First-principles data

Sm₂ZnVO₆ in P4/mmm, no. 123
functional: DFT-PBEsol
remark: doubtful
average DOS within approximately ±0.2 eV of the Fermi level: 1.647 states/eV per atom

calcite-type vanadium(III) borate, (0001)-plane biaxial strain: +0.5%
functional: DFT-PBE
net spin moment: 0.40 Bohr magnetons per atom
experiment: unstrained VBO3 (R-3c): net moment = 0.362 μB/atom (from static magnetisation)